{"formula": "spinel trisilicon tetranitride", "case": "at 6 gigapascals", "xc": "PBEsol", "lowest zone-center optical phonon frequency (negative if imaginary) [cm-1]": 314.1, "average high-frequency dielectric constant": 5.246, "measured": "Si3N4 (P63/m) at ambient pressure: electronic permittivity = 4"}